Simulation summary

We ran DFT-LDA on the (001) surface of NiCu (C2/m) (16.8 Å film) (remark: doubtful) and found that its density of states within about 0.2 eV of the Fermi level is 1.128 states/eV per atom.
We ran GGA-PBEsol on Cr_{Nb} (site 2 of 2) in rhombohedral C4 Hf1 Nb3 (R-3m) (1 out of 12) and found that its density of states within about 0.4 eV of the Fermi level is 0.346 states/eV per atom, its spin polarisation near the Fermi level is 3.32 %, its net spin moment of the cell is 1.387 μB and its largest spin moment on one atom is 1.633 μB.
When the tetragonal B1 S4 V1 (100) surface (I-4) (slab thickness = 5.0 Å) is calculated with GGA-PBE, the ionization potential is 5.87 eV.
When neutral V_{Al} (site 1 of 2) in trigonal Al2 As3 Ga1 (P3m1) (cell size N_atoms = 24) is calculated with r²SCAN, the mean outward shift of the defect site's first shell of neighbours is -0.085 Å and the largest shift of a host atom is 0.124 Å.
When neutral Sn_{Si} (site 1 of 5) in rhombohedral ordered Sn₀.₁₂₅Ge₀.₂₅Si₀.₆₂₅ (R3m) (cell size N_atoms = 32) is calculated with GGA-PBE, the mean outward shift of the defect site's first shell of neighbours is 0.148 Å and the largest shift of a host atom is 0.227 Å.
When Ni substituting for Mn in Mn (Fm-3m) (1 in 27) is calculated with GGA-PBE (remark: doubtful: it includes the strain energy of another functional's geometry), the substitution energy is 0.06 eV.
When a 2D form of orthorhombic ordered Sn₀.₅Ge₀.₅Se (Pmc2₁) (3-layer) is calculated with HSEsol, the calculated smallest direct gap is 1.143 eV.
We ran GGA-PBE on trigonal Al2 As1 In4 Sb5 (P3m1) and found that its lattice constant a is 4.541 Å and its lattice constant c is 22.29 Å.
We ran r²SCAN on trigonal Al1 As3 Ga1 In1 (P3m1) and found that its hole mass (harmonic mean over directions) is 0.136 m_e.
We ran GGA-PBEsol on the monoclinic Ag1 Al1 Cu1 (100) surface (C2/m) (slab thickness = 13.1 Å) and found that its density of states within about 0.2 eV of the Fermi level is 0.317 states/eV per atom.
We ran WC on neutral V_{Cu} (site 1 of 4) in orthorhombic Cu7 Pd1 (Pmmm) (cell size N_atoms = 32) and found that its density of states within about 0.4 eV of the Fermi level is 0.311 states/eV per atom.
We ran GGA-PBE on LiBeAs (P4/nmm) and found that its lattice constant a is 3.755 Å and its lattice constant c is 6.214 Å. As measured, it has a = 3.749, c = 6.219 Å (diffraction).
We ran GGA-PBE on vanadium substituting for Zr in cubic Ba2 O6 Sn1 Zr1 (Fm-3m) (1 out of 4) and found that its net spin moment of the cell is 0.998 μB and its largest spin moment on one atom is 0.984 μB.
We ran DFT-LDA on the tetragonal ordered PbS₀.₅Se₀.₅ (110) surface (P4mm) (slab thickness = 15.3 Å) and found that its calculated smallest direct gap is 0.574 eV. As measured, bulk PbS0.5Se0.5 (alloy, Fm-3m) has a band gap of 0.33 eV (300 K).
When a film with its surfaces parallel to the (001) planes of SrTe (strontium telluride) (roughly 13 Å in thickness, outermost Sr sites occupied by Ba) is calculated with LAK, the ionization potential is 4.23 eV.
We ran GGA-PBEsol on the monoclinic Ni1 Ru1 Si2 (001) surface (P2₁) (slab thickness = 9.1 Å) and found that its work function is 4.45 eV.